## orthorhombic SiAl [Cmmm]
PET-OMAD-S (machine-learned potential) results
volume: 15.3 Å³ per atom

## tetragonal PbZnAg₂S₄ [I4̄2m]
SevenNet-0 (machine-learned potential) results
volume: 24.3 Å³ per atom

## trigonal Sn₂CoAu [P3m1]
r2SCAN meta-GGA results
volume: 19.4 Å³ per atom

## tetragonal ordered Ca₃AsCl₁.₅Br₁.₅ [P4̄m2]
SevenNet-0 (machine-learned potential) results
volume: 28.9 Å³ per atom

## PdAg5Sn2 [Pmm2], +2% biaxial strain in the (100) plane
MACE-MPA-0 (machine-learned potential) results
volume: 19.2 Å³ per atom

## cubic NiS [Fm3̄m], ε_[111] = +3%, uniaxial
PET-OMat-S (machine-learned potential) results
volume: 13.3 Å³ per atom
expt.: unstrained NiS (R3m): volume 14.02 Å³/atom (diffraction)

## Ga2AlAs3 [Cm]
DFT (PBEsol) results
volume: 22.8 Å³ per atom

## monoclinic ordered Ge₀.₅₆₂₅Si₀.₄₃₇₅ [Pm], -2.4% (100) biaxial strain
CHGNet 0.3.0 (machine-learned potential) results
volume: 22.0 Å³ per atom